Simulation summary

NaSc4Se5 (R-3m) was studied in r2SCAN+rVV10, where its mass density equals 4.68 g/cc, its energy above the lowest-energy combination of other phases equals 17 meV/atom, its cohesive energy E_c equals 4.99 eV/atom and its DOS(E_F) equals 0.59 per eV per atom. Within r2SCAN+rVV10, Na2Ca2Ta3O10 (I4/mmm) is found to have a volume of 12.9 Å³ per atom. As measured, Na2Ca2Ta3O10 (I4/mmm) has a volume of 12.73 Å³/atom (diffraction). Within a learned potential, which relaxed it where DFT didn't, LaScON (R3m) is found to have a volume after relaxation with a machine-learning potential only of 13.87 Å³ per atom, a formation energy from geometry optimization with a machine learning interatomic potential alone of -2.477 eV/atom and a MLIP hull distance at the MLIP-optimized geometry of 148 meV/atom. Within r2SCAN, Hf2TiCS2 (R-3m) (remark: the magnetic order is undecided) is found to have a max. atomic moment of 0.37 μB, a magnetization of 0.00 T, an abs(P(E_F)) of 0.0 % and a magnetic energy difference ΔE = E_other − E_FM (lowest-energy other order) of -3 meV per magnetic atom. Within PBEsol, Reuss's bound at 300 K, Ti2CH (P3m1) is found to have a PBEsol-calculated K_Reuss at 300 K of 160 GPa. Re2AlB (Cmcm) was studied in r2SCAN, where its mass density equals 14.29 g/cc, its energy above the lowest-energy combination of other phases equals 86 meV/atom, its cohesive energy E_c equals 6.51 eV/atom and its DOS(E_F) equals 0.29 per eV per atom. Ni2HfSb (P63/mmc) was studied in phonons alone in r2SCAN, at 300 K, where its electronic mean free path ℓ at T = 300 K calculated with r²SCAN equals 4.4 nm. YScCl3 (C2/m) (gap: HSE06, wavelength: 1550, thickness: 500) was studied in r2SCAN+rVV10 with independent particles and HSE06's gap, where its IPA optical dielectric constant equals 7.55.